| Crystal | Space group | lab value | Functional | Cell volume per atom [Å^3/atom] |
|---|---|---|---|---|
| GaSiTe | R-3m | - | r²SCAN | 27.6 |
| CeCrSbO6 | P-31c | - | r2SCAN+U | 12.5 |
| Ba2TiS4 | Pnma | volume = 27.27 Å³/atom (diffraction) | r2SCAN+rVV10 | 27.2 |
| BaSnF4 | P4/nmm | - | rev-vdW-DF2 | 17.4 |
| LuSc2N3 | P-3m1 | - | HSE | 12.0 |
| defect chalcopyrite HgAl2Te4 | - | - | HSE | 32.9 |
| Ba4MgSi2N6 | Fddd | - | r2SCAN+rVV10 | 17.4 |
| InSn4Bi | C2/m | - | r2SCAN+rVV10 | 27.6 |
| NdIr2Si2 | P4/nmm | - | r²SCAN | 17.2 |
| Ag2BeGeTe4 | I-4 | - | r2SCAN+rVV10 | 28.2 |
| orthorhombic zinc tantalate | - | volume = 11.32 Å³/atom (diffraction) | HSE | 11.4 |
| Pb3SnTe4 | Pm-3m | - | HSEsol | 32.8 |